Calculated properties

We ran DFT-r2SCAN on orthorhombic Lu$_{3}$LaO$_{6}$ (space group Pmn2$_{1}$) ((100)-plane biaxial strain: +2%, cell clamped out of plane) (remark: without LO-TO splitting) and found that its top optical phonon is 578 cm-1.
We ran DFT-PBEsol on orthorhombic Mo$_{3}$Nb$_{5}$ (space group Cmmm) (remark: without LO-TO splitting) and found that its top optical phonon is 263 cm-1.
When CsCa4As3 (space group P4/mmm) is calculated with PET-OMAD-S (machine-learned potential) (remark: without LO-TO splitting), the top optical phonon is 238 cm-1.
When triclinic PbSnGe$_{2}$Si$_{8}$ (space group P1) is calculated with DFT-PBEsol (remark: without LO-TO splitting), the top optical phonon is 496 cm-1.
We ran DFT-PBEsol on TiNbCr4 (space group F-43m) (remark: without LO-TO splitting) and found that its top optical phonon is 427 cm-1.
When rhombohedral Bi$_{4}$CdSb$_{4}$Se (space group R3m) (in the unit cell of CdIn$_{4}$Sb$_{4}$Se) is calculated with DFT-PBEsol (remark: without LO-TO splitting), the top optical phonon is 165 cm-1.
When Sn3Pb3Si2 (space group P3m1) is calculated with MACE-MPA-0 (machine-learned potential) (remark: without LO-TO splitting), the top optical phonon is 338 cm-1.
We ran DFT-PBEsol on orthorhombic Zn$_{3}$MgS$_{3}$Se (space group Amm2) ((001)-plane biaxial strain: -3%, cell clamped out of plane) (remark: without LO-TO splitting) and found that its top optical phonon is 388 cm-1.
We ran bond-order (force field) on tetragonal Cd$_{2}$SeTe (space group I-42d) (at p = 0.5 GPa) (remark: without LO-TO splitting) and found that its top optical phonon is 225 cm-1.
When PdAuIn (space group Imma) (on the lattice of NiAuIn) is calculated with PET-OMat-S (machine-learned potential) (remark: without LO-TO splitting), the top optical phonon is 278 cm-1.
When wurtzite InN (-1.6% [11-20] uniaxial strain) is calculated with GFN1-xTB (tight binding) (remark: without LO-TO splitting), the top optical phonon is 434 cm-1. Measurements on InN (F-43m) find a highest zone-centre phonon of 457 cm⁻¹ (film, Raman scattering).
When cubic AlLiCs$_{2}$Cl$_{6}$ (space group Fm-3m) (at p = 1 GPa) is calculated with DFT-PBEsol (remark: without LO-TO splitting), the top optical phonon is 346 cm-1.